Simulation summary

| crystal | symmetry | case | functional | remark | top zone-centre optical mode [cm-1] | measured |
|---|---|---|---|---|---|---|
| rock-salt NbC | Fm-3m | - | DFT-r2SCAN | without LO-TO splitting | 500 | zone-centre TO phonon = 567 cm⁻¹ (zone-centre optical mode, TO and LO not distinguished) |
| Ta2ZnSn | No. 47 | -0.8% (001) biaxial strain | DFT-PBE | without LO-TO splitting | 198 | - |
| ordered Cd0.25Hg0.75S | No. 156 | - | DFT-PBEsol | without LO-TO splitting | 288 | - |
| NaLaPd10 | No. 191 | - | SevenNet-l3i5 (machine-learned potential) | without LO-TO splitting | 250 | - |
| HgCdSTe | No. 156 | +0.75% axial strain in the [11-20] direction | Stillinger-Weber (force field) | without LO-TO splitting | 347 | - |
| Ta2TiVSi4 | P2/m | - | PET-OMat-S (machine-learned potential) | without LO-TO splitting | 397 | - |
| ordered Ga0.5Al0.5N | No. 26 | -1% axial strain in the [010] direction | DFT-r2SCAN | without LO-TO splitting | 738 | - |
| full-Heusler TaRu2Al | - | at 15 gigapascals | WC | without LO-TO splitting | 336 | - |
| InFeNiO4 | No. 160 | - | MACE-MPA-0 (machine-learned potential) | without LO-TO splitting | 524 | - |
| zinc-blende AlAs | F-43m | +0.75% biaxial strain in the (001) plane | DFT-PBEsol | without LO-TO splitting | 351 | unstrained AlAs (zinc blende, F-43m): highest zone-centre phonon = 363 cm⁻¹ (Raman) |
| delta-TiH2 | Fm-3m | - | DFT-PBE | without LO-TO splitting | 1290 | - |
| Sb2Te3 | No. 166 | at 8 gigapascals | PBE+D3 | without LO-TO splitting | 180 | Sb2Te3 (rhombohedral, R-3m) at ambient pressure: highest zone-centre phonon = 165 cm⁻¹ (Raman spectroscopy) |
| InTaS2Se2 | No. 6 | +1% biaxial strain in (100), no Poisson relaxation | PBE+D3(BJ) | without LO-TO splitting | 326 | - |
| CaMgAsI | Pmm2 | +1% biaxial strain in the (001) plane | PBE+D3(BJ) | without LO-TO splitting | 329 | - |
| ordered Sn0.5Ge0.25Si0.25 | No. 21 | - | PET-MAD-S 1.6 (machine-learned potential) | without LO-TO splitting | 233 | - |
| BiSb3S6 | No. 8 | - | MACE-MPA-0+D3(BJ) (machine-learned potential) | without LO-TO splitting | 282 | - |
| ordered Cd0.5Zn0.5Te | No. 115 | -1.5% axial strain in the [100] direction | DFT-r2SCAN | without LO-TO splitting | 171 | - |
| Sc3InAlN5 | No. 8 | - | PET-OMAD-S (machine-learned potential) | without LO-TO splitting | 645 | - |
| YSc2InN4 | I-4m2 | - | DFT-PBEsol | without LO-TO splitting | 508 | - |
| AlBAs2 | No. 160 | - | SevenNet-l3i5 (machine-learned potential) | without LO-TO splitting | 579 | - |
| YMn3Hf3Ge6 | No. 183 | - | PET-OMat-S (machine-learned potential) | without LO-TO splitting | 289 | - |
| WMoS4 | - | sheet, +3.2% uniaxial strain along a shortest lattice vector, other dimensions held | GFN1-xTB (tight binding) | without LO-TO splitting | 423 | - |
| ordered W0.5Mo0.5Te2 | - | 2D sheet | r2SCAN+SOC | without LO-TO splitting | 283 | - |
| Cs4SnWCl12 | P4/mmm | - | PET-MAD-S 1.6 (machine-learned potential) | without LO-TO splitting | 334 | - |
| HgCl2 | - | sheet | PET-OMat-S+D3(BJ) (machine-learned potential) | without LO-TO splitting | 214 | - |
| CoAg | No. 221 | - | DFT-PBEsol | without LO-TO splitting | 227 | - |
| SnGe2SiO8 | No. 47 | - | rigid-ion Morse (force field) | without LO-TO splitting | 989 | - |
| ordered Si0.5Ge0.5 | No. 156 | +1.2% (0001) biaxial strain | Tersoff (force field) | without LO-TO splitting | 490 | Si0.5Ge0.5 (diamond-type random alloy, Fd-3m): highest zone-centre phonon = 490 cm⁻¹ (film, 300 K, Raman scattering) |
| SnGe4Si | No. 156 | - | MACE-MPA-0 (machine-learned potential) | without LO-TO splitting | 323 | - |
| CGeSi4 | No. 156 | - | GFN1-xTB (tight binding) | without LO-TO splitting | 518 | - |
| zinc-blende CdS | No. 216 | +1.5% (111) biaxial strain | DFT-PBE | without LO-TO splitting | 211 | CdS (F-43m): highest zone-centre phonon = 246 cm⁻¹ (film, 4.1 nm, 100 K, in situ resonant Raman) |
| MgZnO2 | Pmc21 | - | PET-OMat-S+D3(BJ) (machine-learned potential) | without LO-TO splitting | 554 | - |